1. kesterite Cu<sub>2</sub>ZnSiS<sub>4</sub> (space group I-4): HSE06 volume per atom 18 Å3/atom; vs observed: Cu2ZnSiS4 (Pmn21): volume 18.26 Å³/atom (296 K, diffraction)
2. TlPd2S3 (space group R-3m): r2SCAN+rVV10 volume per atom 21 Å3/atom